Calculations on PbTiCl₆ (space group R3) with PBE+D3(BJ) yield a C13 of 6.88 GPa, a C33 of 20.52 GPa, a C44 of 7.42 GPa and a Poisson's ratio (Hill) of 0.321.

Calculations on SnSiC2 (space group R3m) with PBEsol yield a C13 of 65.38 GPa, a C33 of 401.7 GPa and a C44 of 99.52 GPa.

Calculations on YIn₄N₅ (space group I4/m) with PBEsol yield a C13 of 114.2 GPa, a C33 of 265.8 GPa, a C44 of 113.3 GPa, a Poisson's ratio (Hill) of 0.258, a v_L (polycrystal) of 6.217 km s⁻¹ and a shear sound speed (polycrystalline) of 3.553 km s⁻¹.

With LDA, we obtain for HgMgS₂ (space group P6₃mc) a C13 of 45.54 GPa, a C33 of 91.18 GPa, a C44 of 12.97 GPa, a Poisson's ratio (Hill) of 0.385, a v_L (polycrystal) of 4.038 km s⁻¹ and a shear sound speed (polycrystalline) of 1.746 km s⁻¹.

Calculations on SiSn (space group P6₃mc) with r²SCAN yield a C13 of 24.31 GPa, a C33 of 145.1 GPa, a C44 of 34.03 GPa, a Poisson's ratio (Hill) of 0.226, a H_V (empirical estimate) of 6.398 GPa and a v_L (polycrystal) of 5.167 km s⁻¹.

With PBEsol, we obtain for hcp lithium metal (space group P6₃/mmc) a C13 of 4.56 GPa, a C33 of 31.38 GPa, a C44 of 4.13 GPa, a Poisson's ratio (Hill) of 0.345 and a v_L (polycrystal) of 5.901 km s⁻¹. In the lab, Li (bcc, Im-3m) shows a Poisson's ratio of 0.36. In the lab, Li (phase not stated) shows a longitudinal speed of sound of 6030 m/s (83 K).

With PBE, we obtain for HgZnSiS₄ (space group I4̄) a C13 of 32.98 GPa, a C33 of 56.40 GPa and a C44 of 28.61 GPa.

Calculations on GaTaC2 (space group P63mc) with PBE yield a C13 of 85.53 GPa, a C33 of 259.0 GPa, a C44 of 41.84 GPa, a Poisson's ratio (Hill) of 0.325, a v_L (polycrystal) of 5.398 km s⁻¹ and a shear sound speed (polycrystalline) of 2.748 km s⁻¹.

Calculations on Li₄CaSe₂I₂ (space group P4/mmm) with PBEsol yield a C13 of 18.10 GPa, a C33 of 36.25 GPa, a C44 of 10.32 GPa, a Poisson's ratio (Hill) of 0.305, a v_L (polycrystal) of 3.447 km s⁻¹ and a shear sound speed (polycrystalline) of 1.824 km s⁻¹.

Calculations on TaRuCoAl (space group P4mm) with PBEsol yield a C13 of 149.6 GPa, a C33 of 393.9 GPa, a C44 of 89.23 GPa, a Poisson's ratio (Hill) of 0.314, a v_L (polycrystal) of 5.609 km s⁻¹ and a shear sound speed (polycrystalline) of 2.922 km s⁻¹.

With PBE, we obtain for AgCd (space group P4/mmm) a C13 of 74.35 GPa, a C33 of 75.59 GPa, a C44 of 45.70 GPa, a Poisson's ratio (Hill) of 0.409, a v_L (polycrystal) of 3.150 km s⁻¹ and a shear sound speed (polycrystalline) of 1.236 km s⁻¹.

With PBE, we obtain for B₂NP (space group R3m) a C13 of 71.07 GPa, a C33 of 599.8 GPa and a C44 of 179.7 GPa.

Calculations on NiAg₂In (space group P3m1) with RPBE yield a C13 of 61.85 GPa, a C33 of 135.4 GPa, a C44 of 30.13 GPa, a Poisson's ratio (Hill) of 0.367, a v_L (polycrystal) of 3.522 km s⁻¹ and a shear sound speed (polycrystalline) of 1.612 km s⁻¹.

With PBEsol, we obtain for Y₂ScInN₄ (space group R3m) a C13 of 95.35 GPa, a C33 of 339.9 GPa, a C44 of 95.75 GPa, a Poisson's ratio (Hill) of 0.250, a v_L (polycrystal) of 7.205 km s⁻¹ and a shear sound speed (polycrystalline) of 4.159 km s⁻¹.

Calculations on TiIrCo₂ (space group P4/mmm) with PBEsol yield a C13 of 197.4 GPa, a C33 of 398.1 GPa, a C44 of 193.5 GPa, a Poisson's ratio (Hill) of 0.275, a v_L (polycrystal) of 6.112 km s⁻¹ and a shear sound speed (polycrystalline) of 3.403 km s⁻¹.

With PBEsol, we obtain for ω-titanium a C13 of 57.84 GPa, a C33 of 261.0 GPa, a C44 of 56.23 GPa, a Poisson's ratio (Hill) of 0.272, a v_L (polycrystal) of 6.508 km s⁻¹ and a shear sound speed (polycrystalline) of 3.643 km s⁻¹. As measured, Ti (P6/mmm) has a C13 of 60.8 GPa (300 K, measured polycrystal stiffness), a C33 of 228.4 GPa (300 K, measured polycrystal stiffness) and a C44 of 70.5 GPa (300 K, measured polycrystal stiffness). As measured, Ti (P63/mmc) has a Poisson's ratio of 0.318 (polycrystal, 293 K, resonant ultrasound spectroscopy) and a transverse speed of sound of 3182 m/s (293 K). As measured, Ti (phase not stated) has a longitudinal speed of sound of 6070 m/s (polycrystal, 293 K, isotropic, unbounded solid).